{"compound": "Al₂GeSe", "space_group": "I4̄2d", "system": "(001) biaxial strain, ε = +2%", "method": "HSE06", "calculated Eg (direct) [eV]": 1.879}
{"compound": "BSe", "space_group": "R3m", "system": "on the lattice of BS", "method": "DD-r2SCANH", "calculated Eg (direct) [eV]": 4.815}
{"compound": "BrF₆K", "space_group": "R3̄", "system": "fixed KClF₆ cell", "method": "rMS-RPBEl", "remark": "doubtful: this method may have relaxed the cell to another structure than the given one", "calculated Eg (direct) [eV]": 3.978}
{"compound": "Pb4SnTe5", "space_group": "R-3m", "system": "-3% biaxial strain in the (0001) plane, other dimensions held", "method": "HSEsol", "calculated Eg (direct) [eV]": 0.715, "measured": "Pb0.8Sn0.2Te (alloy, Fm-3m): band gap 0.21 eV (300 K, p-type, electrolyte contact, near-surface region, capacitance-voltage extrapolation)"}
{"compound": "pyrochlore Sc2Si2O7", "space_group": "Fd-3m", "system": "at 2 GPa", "method": "HSE06", "calculated Eg (direct) [eV]": 5.811}
{"compound": "trigonal Se", "space_group": "P3121", "system": "at 2 GPa", "method": "MS-PBEl", "calculated Eg (direct) [eV]": 0.879, "measured": "Se (P3221) at ambient pressure: smallest direct gap 1.95 eV (at an unstated temperature)"}
{"compound": "pyrite-type GeN₂", "method": "WC", "calculated Eg (direct) [eV]": 2.794}
{"compound": "rhombohedral Al4C3", "space_group": "R-3m", "system": "+2% biaxial strain in the (10-10) plane", "method": "r2SCAN", "calculated Eg (direct) [eV]": 2.330}